First-principles data

According to GGA-PBEsol, a ruthenium substitutional on aluminum in 2H-silver aluminum oxide (1 out of 8) (remark: doubtful) has a theoretical largest Eg near the Fermi energy of 0.301 eV. As measured, AgAlO2 (Pna21) has an optical gap of 2.95 eV (at an unstated temperature, on a powder).

At the MACE-MPA-0 (machine-learned potential) level, Mn substituting for Pd (next to 1 Bi, 7 Pd and 3 Se) in Pd4BiSe (space group C2/m) (1 in 16) shows a substitutional energy of 0.0 eV.

According to r²SCAN, a neutral Ca vacancy in CaSc2Pd2 (space group P4/mbm) (30-atom cell) has an electronic density of states near the Fermi level (within about 0.4 eV) of 0.771 states/eV per atom.

At the GGA-PBEsol level, a lanthanum substitutional on niobium in anti-NiAs-type niobium mononitride (1 out of 18) shows an electronic density of states near the Fermi level (within about 0.4 eV) of 0.268 states/eV per atom.

According to r2SCAN+D3(BJ), a 2D slab of triclinic VHgO3 (space group P-1, No. 2) (1-layer slab) has an E_vac − E_CBM of 5.4 eV.

At the PET-OMAD-S (machine-learned potential) level, an orthorhombic Cu5PdY6(010) slab (space group Cmmm, No. 65) (14.6 Å thick film) shows an E_surf of 1.0 J/m^2.

According to SevenNet-l3i5 (machine-learned potential), a sodium substitutional on strontium (site 3 of 3) in δ-strontium metasilicate (1 out of 6) has a substitutional energy of 4.4 eV.

At the r²SCAN level, orthorhombic Zn3CuSr (space group Cmcm, No. 63) shows a lattice constant a of 6.231 Å, a lattice parameter b of 10.06 Å, a unit-cell parameter c of 6.201 Å, a ρ of 5.934 g/cm^3, a mean nearest-neighbour (NN) spacing of 2.643 Å and a shortest interatomic distance of 2.483 Å.

At the PET-OMAD-S (machine-learned potential) level, a neutral magnesium antisite on the lanthanum site (site 1 of 5) in tetragonal Al3La12Mg (space group P4/mmm, No. 123) (32-atom supercell, referenced to the pure elements) shows a ΔEf of -1.0 eV.

According to GGA-PBEsol, a (100) thin film of ZnRhSr (roughly 9 angstroms thick, using the ordered phase's crystallographic axes, outermost rhodium atoms replaced by cobalt) (remark: doubtful) has an electronic density of states near the Fermi level (within about 0.2 eV) of 0.572 states/eV per atom.

According to HSE, In3Al2PSb4 (space group R3m) has a theoretical Eg^dir of 0.242 eV.

At the MACE-MPA-0+D3(BJ) (machine-learned potential) level, a monoclinic TaInBaO5(110) slab (space group C2/c, No. 15) (11.0 Å thick film) shows an E_surf of 1.0 J/m^2.

According to HSE, a tetragonal SnNbHf(001) slab (space group I4/mmm, No. 139) (22.7 Å thick film) has an electronic density of states near the Fermi level (within about 0.2 eV) of 0.303 states/eV per atom.

At the HSE level, the (110) surface of η-Mn3N2 (space group I4/mmm) (4.0 Å film) (remark: not the ground state; doubtful: it includes the strain energy of another functional's geometry) shows an E_surf of 0.6 J/m^2.

According to GGA-PBEsol, a neutral europium monovacancy in cubic europium hexaboride (EuB6) (space group Pm-3m, No. 221) (in the europium-rich limit, using a cell of 28 atoms) has a ΔEf of 5.4 eV.

According to vdW-DF-cx, monoclinic RhZrMg2 (space group C2/m, No. 12) has an electronic density of states near the Fermi level (within about 0.4 eV) of 0.599 states/eV per atom.

At the v2-sregTM level, an iridium substitutional on cobalt (site 1 of 5) in trigonal Cu4NiCo5 (space group P3m1, No. 156) (x_Ir = 20%) shows an electronic density of states near the Fermi level (within about 0.4 eV) of 0.791 states/eV per atom, a spin polarization near the Fermi level of -45.79 %, a total spin magnetic moment of the cell of 7.433 μ_B and a maximum local spin moment of 1.815 μ_B.

According to HSEsol, TaRh3 (space group P63/mmc) has a theoretical E_gap of 0.0 eV.

According to HSE, a neutral arsenic monovacancy (site 4 of 4) in monoclinic Al3In3As4Sb2 (space group Cm, No. 8) (36-atom supercell) has a theoretical largest Eg near the Fermi energy of 0.327 eV and a theoretical E_gap (HOMO-LUMO) of 0.000 eV.

According to v2-sregTM, a (100) film of AuIn8Bi2 (about 8 Å thick (on the ordered crystal's own axes), with Ga for the outermost In) has an E_vac − EF of 3.9 eV.

According to HSE, a silver substitutional on rhodium in tetragonal Sn2IrRhBa (space group P4/nmm, No. 129) (x_Ag = 10%) has an electronic density of states near the Fermi level (within about 0.4 eV) of 0.526 states/eV per atom.

According to r²SCAN, the (10-10) surface of TiAl2 (space group P63/mmc) (8.8 Å film) has an electronic density of states near the Fermi level (within about 0.2 eV) of 0.624 states/eV per atom.

At the PET-OMat-S (machine-learned potential) level, hexagonal Cr3Nb4 (space group P6/mmm, No. 191) shows a Voigt–Reuss–Hill shear modulus of 77.40 GPa, an aggregate Young's modulus Y (VRH) of 206.5 GPa, a second-order elastic constant C11 of 319.4 GPa, a second-order elastic constant C12 of 161.6 GPa, a second-order elastic constant C13 of 144.8 GPa and a second-order elastic constant C33 of 324.4 GPa.

At the HSE level, orthorhombic Bi2CsF7 (space group Cmmm, No. 65) shows a volume per atom of 20 Å³ per atom.